Calculated properties

| compound | space group | case | theory | remark | result | experiment |
|---|---|---|---|---|---|---|
| Hg7STe6 | I-4m2 | Sb substituting for Hg (site 4 of 4), 1 in 14 | AM05 | doubtful: it includes the strain energy of another functional's geometry | substitution energy 1.44 eV | - |
| Na4MgSi2Se6 | C2 | - | DFT (LDA) | - | calculated widest gap near the Fermi level 2.630 eV; calculated gap between filled and empty levels 2.630 eV | band gap = 2.85 eV (UV-vis-NIR diffuse reflectance) |
| Pt$_2$Ni$_2$Cu$_5$Al | C2 | - | EAM (force field) | without LO-TO splitting | top optical phonon 331 cm⁻¹ | - |
| Ag$_2$HgSI$_2$(100) surface | Cmc2$_1$ | 13.6 Å film | PET-OMAD-S (machine-learned potential) | - | surface energy 0.14 J/m² | - |